SSe$_2$TeZn$_4$ (space group Pm, No. 6)
functional: MACE-MPA-0 (machine-learned potential)
enthalpy of formation: -0.7 eV per atom

ZrTiGe2Si2 (space group F222)
functional: PBE
cell parameter a: 5.070 angstrom
unit-cell parameter b: 8.686 angstrom
c: 8.939 angstrom
mass per unit volume: 5.746 g/cm³
average nearest-neighbor distance: 2.658 angstrom
shortest Si nearest-neighbour distance: 2.647 angstrom

AsF$_6$Rb (space group R$\bar{3}$, No. 148), at 6 GPa
functional: PET-OMat-S+D3(BJ) (machine-learned potential)
atomic volume: 13 Å³ per atom

alpha-GeS, +2.4% biaxial strain in the (100) plane, other dimensions held
functional: GLLB-SC
remark: doubtful
direction-averaged hole mass m$_h$ (harmonic mean): 0.577 m_e
lab value: unstrained GeS (orthorhombic layered, Pnma): hole mass = 2.44 m_e (along c, 77 K, ARPES)

MgCdTe$_2$ (magnesium cadmium telluride) (space group P3m1, No. 156), +3% uniaxial strain along [11-20]
functional: LDA
cell parameter a: 4.513 angstrom
c: 7.341 angstrom
mass per unit volume: 4.919 g/cm³
average nearest-neighbor distance: 2.770 angstrom
shortest Cd nearest-neighbour distance: 2.784 angstrom
largest Cd–ligand distance in the first coordination shell: 2.800 angstrom

V (space group Im-3m)
functional: MACE-MPA-0 (machine-learned potential)
longitudinal wave speed c$_L$ in a polycrystal: 5.758 km/s
v$_t$ (polycrystal): 1.780 km/s
elastic Debye temperature θ$_D$: 255.2 K
lab value: longitudinal speed of sound = 6023 m/s (293 K), transverse speed of sound = 2780 m/s (bcc), Debye temperature = 380 K (compiled low-temperature limit)

ZrS$_2$ (zirconium sulfide) (space group P2$_1$/c, No. 14)
functional: PBE0@PBE
calculated E$_g$ (direct): 2.567 eV

K$_2$AgAlCl$_6$ (potassium silver aluminum chloride) (space group Fm$\bar{3}$m, No. 225)
functional: PBEsol
calculated E$_g$ (direct): 2.071 eV

WMo$_2$C$_3$ (tungsten molybdenum carbide) (space group P$\bar{6}$m2, No. 187), +2% uniaxial strain along [1-100], other dimensions held
functional: PET-MAD-S 1.6 (machine-learned potential)
E$_{strained}$ − E$_{unstrained}$: 6.879 meV per atom
uniaxial stress σ (positive in tension): 10.73 GPa

O$_8$Si$_3$Sn (space group C2, No. 5)
functional: WC
electron band mass: 0.78 m_e

V$_4$Ni$_4$SnSi$_3$ (vanadium nickel tin silicide) (space group P$\bar{4}$3m, No. 215), -0.8% uniaxial strain along [111]
functional: PBE
atomic volume: 14 Å³ per atom

33R-SiC (space group R3m)
functional: PBEsol
cell parameter a: 3.079 angstrom
c: 83.09 angstrom
mass per unit volume: 3.221 g/cm³
average nearest-neighbor distance: 1.885 angstrom
shortest Si nearest-neighbor distance: 1.884 angstrom
lab value: a = 3.08, c = 83.1 Å (33R); SiC (6H, P63mc): density = 3.21 g/cm³

intermetallic Ru$_2$NiAl$_3$ (space group Pmmm, No. 47), +0.75% uniaxial strain along [100]
functional: PBE
cell parameter a: 3.056 angstrom
unit-cell parameter b: 4.141 angstrom
c: 12.46 angstrom
mass per unit volume: 7.199 g/cm³
average nearest-neighbor distance: 2.543 angstrom
shortest Ru nearest-neighbour distance: 2.507 angstrom

AsB$_2$N (space group P$\bar{3}$m1, No. 164), on the lattice of B2NP
functional: LAK
calculated band-gap energy: 0.0 eV

Zn7S4Se3 (space group R3m), +0.75% biaxial strain in the (0001) plane
functional: Stillinger-Weber (force field)
atomic volume: 21 Å³ per atom

C15 CaIr2 (space group Fd-3m)
functional: PBEsol
N(E) within ~0.2 eV of E$_F$: 1.008 states/eV per atom